Simulation summary

When ZrWO5 (I4mm) is calculated with PET-OMAD-S (machine-learned potential), the lowest Γ-point phonon frequency excluding acoustic modes (imaginary reported as negative) is -163.9 cm⁻¹.
We ran PET-MAD-S 1.6 (machine-learned potential) on ordered Zr0.5Ti0.5Si (Pmn21) (-2% [001] uniaxial strain) and found that its average volume per atom is 16.1 Å³ per atom.
When BaNi4In12 (Im-3) is calculated with PBE, the average volume per atom is 26.7 Å³ per atom.
When YSc2InN4 (R-3m) is calculated with MACE-MPA-0 (machine-learned potential), the E_f is -1.30 eV/atom.
We ran PBE+U on Mn2RuO4 (Cmce) and found that its magnetization M is 0.00 μB/atom.
We ran PBE+D3(BJ) on ordered In0.75Ga0.25Se (P3m1) (strained +1.8% in shear between [1-100] and [0001]) and found that its strain energy is 0.241 meV per atom and its shear stress τ is 0.154 GPa.
We ran r2SCAN on ordered K0.5Rb0.5Au (Fm-3m) (ε_biax = -2.4% in the (001) plane) and found that its lowest Γ-point phonon frequency excluding acoustic modes (imaginary reported as negative) is 35.18 cm⁻¹.
When FeNi2TeO6 (R3) (+2% (0001) biaxial strain, out-of-plane dimension fixed) is calculated with PBE (remark: not the ground state; doubtful), the density of states within about 0.2 eV of the Fermi energy is 0.236 states/eV per atom, the spin polarisation of the electronic states near the Fermi level is -89.46 %, the maximum atom-resolved spin moment is 3.844 μB and the strain energy is 9.816 meV per atom.
When SnGeSi2O8 (Pm) is calculated with PBE+D3, the calculated electronic band gap is 2.37 eV.
We ran MEAM (force field) on rocksalt titanium monocarbide (Fm-3m) (remark: without LO-TO splitting) and found that its ω_max(Γ) is 695 cm⁻¹.
When low quartz (silicon dioxide) is calculated with non-SCC DFTB (tight binding), the G_VRH is 35.06 GPa, the Hill-averaged Young's modulus is 71.42 GPa and the E − E(P41212) is -1.77 meV per atom. Experiment gives it a shear modulus of 44.3 GPa (295 K, Voigt-Reuss-Hill average of measured elastic constants) and a Young's modulus of 76 GPa (quartz, single crystal, whisker, along whisker axis).
When CsAgO (I4/mmm) (-1% biaxial strain in the (001) plane) is calculated with PBE, the average volume per atom is 28.1 Å³ per atom. As measured, unstrained CsAgO (I4/mmm) has a volume of 26.96 Å³/atom (diffraction).
When β-Ga2O3 (C2/m) is calculated with PBE, the shortest Ga–neighbor distance in the first coordination shell is 1.860 Å and the longest Ga–neighbour distance in the first coordination sphere is 2.111 Å.
We ran r2SCAN on TiRu3O8 (Immm) (+0.8% biaxial strain in the (001) plane) and found that its longest O–neighbour distance in the first coordination sphere is 2.023 Å and its lattice strain Δd/d_0 of the (001) planes is -0.404 %.
When niobium-germanium (Pm-3m) is calculated with PBE, the E_f is -0.20 eV/atom.
When PtPdSnSi (Pmc21) (ε_biax = -1.5% in the (010) plane) is calculated with PET-OMat-S (machine-learned potential), the average volume per atom is 17.8 Å³ per atom.
We ran PET-OMAD-S (machine-learned potential) on In2GaAlSbAs3 (Pmm2) (+2% [010] uniaxial strain) and found that its strain energy is 2.319 meV per atom and its uniaxial normal stress (compression negative) is 1.387 GPa.
When SnGeHfSiO8 (Imm2) is calculated with PBEsol, the average volume per atom is 10.5 Å³ per atom.
We ran RPBE on AgCu5Sn2 (Amm2) and found that its density of states within about 0.2 eV of the Fermi energy is 0.269 states/eV per atom.
We ran revTPSS on ruthenium tetraboride (Pnnm) (in the FeB4 lattice) and found that its density of states within about 0.2 eV of the Fermi energy is 0.222 states/eV per atom.
When GeBiSb3S7 (P3m1) is calculated with HSE03, the calculated smallest direct gap is 0.776 eV.
When TaNbMo2Al12 (Pmmm) (+3% (001) biaxial strain, out-of-plane dimension fixed) is calculated with PET-OMat-S (machine-learned potential), the strain energy is 25.10 meV per atom and the direction-averaged in-plane stress σ_ip (positive for tension) is 8.079 GPa.
We ran LDA on InGaPAs (R3m) and found that its lowest Γ-point phonon frequency excluding acoustic modes (imaginary reported as negative) is 56.01 cm⁻¹.
We ran PBE on RbMoRuAs2 (I-4m2) (+2.4% uniaxial strain along [110]) and found that its density of states within about 0.2 eV of the Fermi energy is 0.635 states/eV per atom, its strain energy is 2.259 meV per atom and its uniaxial normal stress (compression negative) is 1.625 GPa.